compound	symmetry	system	theory	remark	result	lab value
Ba3Hg8Sn3	C2/m	(20-1) surface	r²SCAN	on the BaHg2 side of (20−1), N next to Ba, H to Ba and Sn	r²SCAN barrier height ΔE‡ for dissociating adsorbed NH3 1.48 eV; kinetic barrier to dissociative adsorption of NH3 gas with the r2SCAN meta-GGA 0.86 eV; r2SCAN TS energy for NH3 dissociation relative to the gas-phase molecule and clean surface 0.857 eV	-
Sc5Si2Bi2	No. 64	-	r²SCAN	-	shear modulus 45 GPa; Young's modulus 112 GPa	-
Y8BiSc18N27	P-3m1	(01-11) surface	r²SCAN	may be polar	surface energy 1.64 J/m^2	-
(20-23)-oriented ScAuSi surface	No. 187	-	r2SCAN+rVV10	-	surface energy 1.74 J/m^2	-
6H-BaRuO3	P63/mmc	-	r²SCAN	-	Wulff shape elongation 1.27; Wulff shape flatness 1; area fraction of the dominant facet family in the Wulff shape 71 %; weighted surface energy γ̄ (Wulff shape) 1.08 J/m^2; E_form (5 nm NP) -1.929 eV atom⁻¹; Wulff crystal sphericity 0.94	-
ThPSe	P4/nmm	-	r²SCAN	-	mass density 8.07 g/cm3; signed distance to the hull of all other phases (positive above) 53 meV atom⁻¹; cohesive energy of the solid 5.59 eV atom⁻¹; total DOS at the Fermi energy 0.20 per eV per atom	-
(103)-oriented HfTi2N3 surface	No. 71	-	r²SCAN	on (103), with the saddle 0.57 eV below the gas	kinetic barrier to dissociative adsorption of H2O gas with the r2SCAN meta-GGA 0.00 eV	-
BaZnGeSe4	No. 40	-	r²SCAN	-	magnetization M 0.00 Bohr magnetons per atom	-
olivine-type Mg2SiSe4	-	V_Se^× defect, Se-rich	r²SCAN	-	formation enthalpy 2.58 eV	-
Cu2Ga2Te3S	No. 5	S_i defect	the study of a defect in HSE06 (with r2SCAN+rVV10's lattice and size correction)	-	HSE06 defect acceptor level above the VBM 1.43 eV; HSE06 energy separation between the deepest defect level and the nearest band edge 0.13 eV	-
Mg2PN3	Cmc21	-	GW (G0W0 from r2SCAN)	-	computed VBM–CBM gap 5.82 eV	band gap 5.0 eV (powder, diffuse reflectance)
Ag3BiSe3	No. 161	-	r2SCAN+rVV10	-	volume per atom 24.0 Å^3/atom	-
MgAg6Zn6	Immm	(001) surface	r²SCAN	-	surface energy 0.96 J/m^2	-
pyrochlore yttrium digermanate	No. 227	-	a search for surface states (r2SCAN)	may differ on a face or cut of like energy; a learned potential puts a cut that couldn't be used 0.30 J/m² lower	computed surface Eg with a semi-local functional 2.95 eV	-
V4BC2	No. 63	-	r²SCAN	-	computed VBM–CBM gap 0.00 eV	-
ordered MoTe0.5Se1.5	No. 11	-	r2SCAN+rVV10	-	volume per atom 22.0 Å^3/atom	-